Compound & Symmetry & System & measured & Theory & Remark & Result \\
\hline
hexagonal antiperovskite NaBa$_{3}$N & - & - & a = 8.441, c = 6.982 Å (hexagonal antiperovskite) & r2SCAN meta-GGA & - & lattice constant a 8.519 Å; lattice constant c 6.940 Å \\
InAs & - & - & a = 6.058 Å (sphalerite, 298 K), density 5.68 g/cm³ (300 K) & DFT (PBEsol) & - & lattice constant a 6.079 Å; density 5.609 g/cm³; mean distance to the nearest neighbour 2.632 Å; mean distance from As to its 4 nearest neighbours 2.632 Å \\
RhCuAl4 & I422 & Mn substituting for Cu, 1 in 4 & - & DFT (PBEsol) & - & lattice constant a 5.969 Å; lattice constant c 5.040 Å; mean distance from the doped site to its 10 nearest neighbours 2.520 Å; change in volume per atom 0.486 % \\
Ti$_{3}$W$_{3}$Al$_{2}$C$_{4}$ & #164 & Hf-on-W substitution (3-fold site), 16.7% Hf-doped & - & DFT (PBE) & - & lattice constant a 3.076 Å; lattice constant c 18.76 Å; mean distance from the doped site to its 3 nearest neighbours 2.223 Å; change in volume per atom 1.553 % \\
ZrTiN2 & P2/m & Hf substituting for Zr (site 3 of 3), 25% Hf & - & DFT (PBEsol) & - & lattice constant a 5.370 Å; lattice constant b 3.105 Å; lattice constant c 10.28 Å; mean distance from the doped site to its 6 nearest neighbours 2.243 Å; change in volume per atom -0.293 % \\
InCl & #63 & Te-on-Cl substitution, substitution level 1/12 & - & r2SCAN meta-GGA & - & lattice constant a 4.435 Å; lattice constant b 12.13 Å; lattice constant c 4.283 Å; mean distance from the doped site to its 5 nearest neighbours 3.067 Å; change in volume per atom -2.012 % \\
L10 NiCu & - & Mn-on-Cu substitution, substitution level 1/16 & - & DFT (PBE) & - & lattice constant a 2.519 Å; lattice constant c 3.570 Å; mean distance from the doped site to its 12 nearest neighbours 2.521 Å; change in volume per atom 0.153 % \\
ordered Mg$_{0.25}$Zn$_{0.75}$O & #8 & - & - & DFT (PBEsol) & - & lattice constant a 11.79 Å; lattice constant b 3.252 Å; lattice constant c 5.604 Å; density 4.995 g/cm³; mean distance to the nearest neighbour 1.967 Å; β of the conventional cell 118.4 ° \\
Zr$_{2}$Fe$_{2}$AsI & #160 & - & - & DFT (PBE) & - & lattice constant a 4.221 Å; lattice constant c 20.85 Å \\
Sc$_{2}$In$_{3}$AlN$_{6}$ & #6 & - & - & r2SCAN meta-GGA & - & lattice constant a 5.519 Å; lattice constant b 3.208 Å; lattice constant c 7.849 Å \\
MgZn$_{2}$O$_{3}$ & #36 & N-on-O substitution (next to 2 Mg and 2 Zn), 16.7% N-doped & - & DFT (PBEsol) & - & lattice constant a 9.914 Å; lattice constant b 5.607 Å; lattice constant c 5.165 Å; mean distance from the doped site to its 4 nearest neighbours 1.995 Å; change in volume per atom 0.904 % \\
ordered WGe$_{0.5}$Si$_{1.5}$ & #65 & - & - & DFT (PBEsol) & - & lattice constant a 4.574 Å; lattice constant b 7.916 Å; lattice constant c 9.143 Å; density 10.52 g/cm³; mean distance to the nearest neighbour 2.607 Å; shortest distance between two atoms 2.593 Å \\
Ge2Si3C3Sn2 & R3m & - & - & DFT (PBEsol) & - & lattice constant a 3.588 Å; lattice constant c 44.81 Å \\
ZrO2 & P42/nmc & - & a = 3.599, c = 5.159 Å (powder X-ray diffraction) & DFT-LDA & - & lattice constant a 3.555 Å; lattice constant c 5.106 Å \\
SeS$_{2}$ & #5 & - & - & PBE+D3(BJ) & - & lattice constant a 7.472 Å; lattice constant b 3.991 Å; lattice constant c 4.677 Å \\
Ru2Si & Pnma & - & density 9.75 g/cm³ (orthorhombic) & r2SCAN meta-GGA & - & lattice constant a 5.264 Å; lattice constant b 4.006 Å; lattice constant c 7.389 Å; density 9.814 g/cm³; mean distance to the nearest neighbour 2.443 Å; shortest distance between two atoms 2.440 Å \\
In & - & slab cut parallel to the (111) plane, thickness: approx. 10 Å & - & DFT (PBE) & - & lattice constant a 5.395 Å; mean distance to the nearest neighbour 3.153 Å; height between the outermost atoms 7.749 Å \\
ZrSi$_{5}$C$_{6}$ & #146 & - & - & DFT (PBE) & - & lattice constant a 5.580 Å; lattice constant c 15.19 Å \\
2H-ScCuO$_{2}$ & #194 & - & a = 3.216, c = 11.407 Å (100 K, diffraction) & DFT (PBE) & - & lattice constant a 3.244 Å; lattice constant c 11.43 Å; density 4.479 g/cm³; mean distance to the nearest neighbour 1.912 Å; shortest distance between two atoms 1.839 Å \\
NaNbO3 & R3c & N substituting for O, 16.7% N & - & DFT (PBEsol) & - & lattice constant a 5.543 Å; lattice constant c 13.68 Å; mean distance from the doped site to its 2 nearest neighbours 2.021 Å; change in volume per atom 1.958 % \\
ordered Ge$_{0.25}$Si$_{0.75}$ & #160 & - & - & DFT (PBEsol) & - & lattice constant a 3.888 Å; lattice constant c 19.03 Å; density 3.136 g/cm³; mean distance to the nearest neighbour 2.366 Å; shortest distance between two atoms other than H 2.351 Å \\
C & - & Si substitutional in a sheet, substitution level 1/32 & - & DFT (PBEsol) & - & lattice constant a 2.481 Å; height between the outermost atoms 1.242 Å; mean distance from the doped site to its 3 nearest neighbours 1.755 Å; change in area per atom 1.593 % \\
ramsdellite MnO$_{2}$ & #62 & - & a = 9.264, b = 2.859, c = 4.513 Å (diffraction, on the paper's own axes), density 4.83 g/cm³ (ramsdellite, measured specific gravity) & DFT (PBEsol) & not the ground state & lattice constant a 8.953 Å; lattice constant b 2.840 Å; lattice constant c 4.643 Å; density 4.890 g/cm³; mean distance to the nearest neighbour 1.881 Å; mean distance from O to its 3 nearest neighbours 1.890 Å \\
Si$_{2}$CGe & #156 & P-on-Ge substitution, 25% P-doped & - & DFT (PBEsol) & - & lattice constant a 3.417 Å; lattice constant c 5.875 Å; mean distance from the doped site to its 4 nearest neighbours 2.258 Å; change in volume per atom -1.595 % \\
Ga$_{2}$AlNAs$_{2}$ & #44 & Zn-on-Ga substitution (next to 4 As), substitution level 1/10 & - & DFT (PBEsol) & - & lattice constant a 3.634 Å; lattice constant b 3.790 Å; lattice constant c 15.66 Å; mean distance from the doped site to its 4 nearest neighbours 2.363 Å; change in volume per atom -0.222 % \\
Mo$_{4}$S$_{4}$Se$_{3}$Te & #6 & - & - & r2SCAN+D3(BJ) & - & lattice constant a 5.635 Å; lattice constant b 3.261 Å; lattice constant c 12.88 Å; β of the conventional cell 90.40 ° \\
ordered Sn$_{0.125}$Si$_{0.875}$ & #146 & - & - & DFT (PBEsol) & - & lattice constant a 9.660 Å; lattice constant c 5.699 Å \\
TaNbAsP & #44 & - & - & DFT (PBEsol) & - & lattice constant a 3.345 Å; lattice constant b 3.405 Å; lattice constant c 11.44 Å; density 9.680 g/cm³; mean distance to the nearest neighbour 2.538 Å; shortest distance between two atoms 2.510 Å \\
Ge$_{2}$SiN$_{4}$ & #11 & - & - & DFT (PBEsol) & - & lattice constant a 7.913 Å; lattice constant b 3.035 Å; lattice constant c 7.944 Å \\
ordered Sb$_{2}$Se$_{1.5}$Te$_{1.5}$ & #2 & - & - & r2SCAN+D3(BJ) & - & lattice constant a 4.156 Å; lattice constant b 7.126 Å; lattice constant c 10.31 Å \\
ScInAlN3 & Imm2 & - & - & DFT (PBE) & - & lattice constant a 3.127 Å; lattice constant b 4.529 Å; lattice constant c 9.403 Å; density 5.706 g/cm³; mean distance to the nearest neighbour 2.141 Å; mean distance from Sc to its 6 nearest neighbours 2.251 Å \\
Ge3Si5 & R3m & - & - & DFT (PBE) & - & lattice constant a 3.947 Å; lattice constant c 38.57 Å \\